Calculated properties

Sr4BaO5 (I4/mmm) | r2SCAN+D4 (remark: without LO-TO splitting) | highest-frequency Γ mode without LO–TO splitting: 451 cm-1
lanthanum vanadate (LaVO4) (I41/a), 1.5 GPa | r2SCAN+D3(BJ)-ATM (remark: without LO-TO splitting) | highest-frequency Γ mode without LO–TO splitting: 860 cm-1 [expt.: LaVO4 (P21/c) at ambient pressure: highest zone-centre phonon 882 cm⁻¹ (single crystal, polarized Raman)]